Simulation summary

PET-OMAD-S (machine-learned potential) predicts that PbSiGe2 [C2/m] (remark: without LO-TO splitting) has a highest-frequency Γ mode without LO–TO splitting of 358 1/cm.
hybrid DFT (HSE06) gives Ba4As2HBr [R-3m] (+1.5% biaxial strain parallel to (0001)) a V/N of 36.1 Å³ per atom.
DFT (r2SCAN) predicts that CsSbCl6 [R-3] (-1.2% biaxial strain in the (0001) plane) has an ε_s of 5.5.
hybrid DFT (HSE06) predicts that Sb2Te2Se [P2_1/m] has a theoretical energy gap of 0.51 eV. Experimentally, Sb2Te2Se (alloy, R-3m) has a band gap of 0.38 eV (4.2 K, infrared transmission).
DFT (LDA) predicts that CaICl [C2/m] has a bulk elastic modulus of 19 GPa.
hybrid DFT (HSE06) gives SnMg2GeS6 [R3] a theoretical lowest direct bandgap of 2.268 eV and a directional harmonic mean hole mass ⟨1/m_h*⟩⁻¹ of 0.708 m0.
MACE-MPA-0 (machine-learned potential) gives CuPdPO [P4/nmm] a G_VRH of 31.76 GPa, a Young's modulus (Voigt–Reuss–Hill average) of 85.86 GPa, an elastic stiffness c11 of 165.2 GPa, an elastic stiffness c12 of 97.13 GPa, an elastic stiffness c13 of 65.44 GPa and an elastic stiffness c33 of 113.1 GPa.
hybrid DFT (HSE06) gives Sc2Te3 [C2/c] a theoretical energy gap of 0.57 eV.
DFT (r2SCAN) predicts that MnCdS2 [Pmm2] (remark: not the ground state) has a V/N of 23.7 Å³ per atom.
MACE-MPA-0 (machine-learned potential) gives KCP [Cc] a V/N of 29.9 Å³ per atom.
EAM (force field) gives Ag2CuPt [P4mm] (remark: doubtful: it relaxed to a cell whose proportions differ from the given one's by over 8%; without LO-TO splitting) a highest-frequency Γ mode without LO–TO splitting of 209 1/cm.
TASK predicts that Sc2Na2S3Te [C2] (remark: doubtful) has a directional harmonic mean hole mass ⟨1/m_h*⟩⁻¹ of 2.028 m0.
HISS predicts that Au2Tl2Se3S [Amm2] (+2.4% [010] uniaxial strain) has an energy relative to the unstrained structure of 1.313 meV/atom and a uniaxial stress σ (positive in tension) of 0.643 GPa.
hybrid DFT (HSE06) gives Ga2SbS4 [I4/m] (+2.4% equibiaxial strain in (001), other strain components zero) (remark: doubtful: a missing or small moment may come from starting with too little spin, or none) a theoretical energy gap of 0.00 eV.
DFT (PBEsol) gives PbCd5S4Se2 [P3m1] a directional harmonic mean hole mass ⟨1/m_h*⟩⁻¹ of 0.359 m0.
MACE-MPA-0 (machine-learned potential) gives SnLaRbBr6 [P312] a lowest ω_opt(Γ) (< 0 if imaginary) of 24.99 1/cm.
optB88-vdW gives In2Ga5Sb7 [R3m] (remark: doubtful: it includes the strain energy of another functional's geometry) a formation energy from the elements of -0.11 eV/atom.
HSE06+D3(BJ) gives InBiSb2S6 [R3m] a formation energy from the elements of -0.48 eV/atom.
N12 predicts that AlZnPdRh [P4mm] (pressure: 3 GPa) has a theoretical energy gap of 0.00 eV.
DFT (PBEsol) predicts that AuCaSrSb [F-43m] has a formation energy from the elements of -0.89 eV/atom.
DFT (LDA) gives NbVRu [I4mm] a D(E) averaged from about 0.2 eV below to about 0.2 eV above E_F of 0.890 states/eV per atom and a mean Fermi velocity ⟨v_F⟩ of 3.955 10⁵ m/s.
SevenNet-l3i5 (machine-learned potential) predicts that Bi2SrBaS5 [Cm] ([100], [010] shear strain component = +1.2%) has an energy relative to the unstrained structure of 0.279 meV/atom and a shearing stress (τ) of 0.249 GPa.
DFT (PBEsol) predicts that SnAu4Pd [P-1] has a D(E) averaged from about 0.4 eV below to about 0.4 eV above E_F of 0.340 states/eV per atom and a Γ-point frequency of the computational cell's topmost phonon branch of 149.7 1/cm.
MN15 gives Al2SrTe4 [P4/nbm] (-3% equibiaxial strain in (110), other strain components zero) a theoretical lowest direct bandgap of 3.323 eV.